{"formula": "IrNiSi₂", "sg": "Pmc2₁", "xc": "PET-OMat-S (machine-learned potential)", "min. optical phonon freq. at Γ (imag. as negative) [1/cm]": 109.2}
{"formula": "AgCuO₄", "sg": "Imma", "xc": "PBE+D3(BJ)", "D(E) averaged from about 0.4 eV below to about 0.4 eV above EF [states/eV per atom]": 0.639}
{"formula": "TiN (titanium nitride)", "case": "(110) surface plane, film thickness 7.4 Å", "expt.": "TiN (Fm-3m): work function = 3.74 eV", "xc": "DFT (LDA)", "work function φ [eV]": 3.5}
{"formula": "Ga₂AsSb", "sg": "P3m1", "xc": "DFT-PBEsol", "volume [Å³ per atom]": 26}
{"formula": "hexagonal MnCoGe(112̄0) surface", "sg": "P6₃/mmc", "case": "film thickness 8.2 Å", "xc": "DFT-PBEsol", "remark": "doubtful: it includes the strain energy of another functional's geometry", "surface formation energy [J/m^2]": 2.1}
{"formula": "Li2IrGa", "sg": "F-43m", "case": "Hg substituting for Ga, 1 in 8", "xc": "DFT-PBE", "D(E) averaged from about 0.4 eV below to about 0.4 eV above EF [states/eV per atom]": 0.290}
{"formula": "SnO2", "case": "sheet", "xc": "DFT-PBE", "electron affinity [eV]": 5.6}
{"formula": "Pt₃Se₅S", "sg": "R3", "case": "atomically thin sheet, 1-layer slab", "xc": "PBE+D3(BJ)", "remark": "doubtful", "electron affinity [eV]": 4.4}
{"formula": "rock-salt scandium nitride", "expt.": "formation enthalpy = -313.8 kJ/mol (298.15 K)", "xc": "DFT (LDA)", "remark": "doubtful: it includes the strain energy of another functional's geometry", "formation energy per atom [eV/atom]": -2.3}
{"formula": "4H-SnS2", "sg": "P63mc", "case": "sheet, 2 layers", "expt.": "bulk SnS2 (4-layer polytype, P63mc): band gap = 2.22 eV (optical absorption)", "xc": "HSE06@PBE", "computed electronic band gap [eV]": 2.2}
{"formula": "4H-cadmium iodide", "case": "atomically thin sheet, layer count 3", "xc": "DFT (LDA)", "electron affinity [eV]": 4.2}
{"formula": "Ba₂ScTaO₆", "sg": "P4/mmm", "case": "N replacing O (next to 1 Ta), sublattice concentration 1/24", "xc": "DFT-PBE", "remark": "doubtful: the moment doesn't fit the electron count, so bands are partly filled on this k-mesh", "net magnetic moment of the simulation cell (spin only) [μB]": 0.789, "highest spin moment of any atom [μB]": 0.308}
{"formula": "HfZrTi₂Si₈", "sg": "Amm2", "case": "neutral Si-site vacancy (site 6 of 6), 36 atoms per supercell, pure elements as reference", "xc": "PET-MAD-S 1.6 (machine-learned potential)", "formation energy [eV]": 1.6}
{"formula": "NaScSTe", "sg": "R3m", "xc": "PET-OMAD-S (machine-learned potential)", "Voigt–Reuss–Hill shear modulus [GPa]": 26.47, "VRH-averaged elastic modulus E [GPa]": 65.90, "elastic constant C11 [GPa]": 89.50, "elastic constant C12 [GPa]": 21.85, "elastic constant C13 [GPa]": 24.41, "elastic constant C33 [GPa]": 69.00}
{"formula": "La₃In₈Pb", "sg": "Pmmm", "xc": "PBE+D3(BJ)", "remark": "doubtful", "D(E) averaged from about 0.4 eV below to about 0.4 eV above EF [states/eV per atom]": 0.442}
{"formula": "Ta2WSi6", "sg": "C222", "case": "(001) surface, 13.0 Å film", "xc": "DFT-PBEsol", "D(E) averaged from about 0.2 eV below to about 0.2 eV above EF [states/eV per atom]": 0.599}
{"formula": "Al₃PSb₂", "sg": "I4̄m2", "xc": "PBEsol0", "computed max. energy gap near EF [eV]": 2.094, "computed energy gap between occupied and unoccupied states [eV]": 2.094}
{"formula": "AgAl", "sg": "R-3m", "case": "(10-11) surface, 10.2 Å film", "xc": "DFT (r2SCAN)", "work function φ [eV]": 4.0}
{"formula": "In3TeSeS", "sg": "Cm", "case": "sheet, 2 layers", "xc": "hybrid DFT (HSE06)", "remark": "doubtful", "VBM depth below vacuum [eV]": 5.8}
{"formula": "H₂CdO₂", "sg": "P3̄m1", "case": "(0001) biaxial strain ε∥ = -1.6%, ordered-cell indexing", "expt.": "H2CdO2 (P-3m1): band gap = 4.45 eV (nanostructure, 40 nm, optical absorption)", "xc": "PBE+D3(BJ)", "computed max. energy gap near EF [eV]": 1.729, "computed energy gap between occupied and unoccupied states [eV]": 1.729}
{"formula": "PtPdTe₄(010) surface", "sg": "P2₁/c", "case": "film thickness 6.8 Å", "xc": "DFT-PBEsol", "average nearest-neighbor distance [Å]": 2.675, "separation of the film's two opposite outermost atomic planes [Å]": 5.083, "shortest interatomic contact [Å]": 2.658}
{"formula": "Si₄C₃Ge", "sg": "Amm2", "case": "neutral interstitial C, 48 atoms per supercell, pure elements as reference", "xc": "PET-MAD-S 1.6 (machine-learned potential)", "formation energy [eV]": 3.3}
{"formula": "SiO₂ (silica)", "case": "(110)-oriented slab, slab thickness of about 9 Å", "xc": "RPBE", "electron affinity [eV]": 4.2}
{"formula": "Ni₄GeSi", "case": "(010)-oriented slab, slab thickness of about 10 Å, indexed in the ordered cell, Ge atoms nearest the surface replaced with Sn", "xc": "DFT-PBE", "work function φ [eV]": 4.1}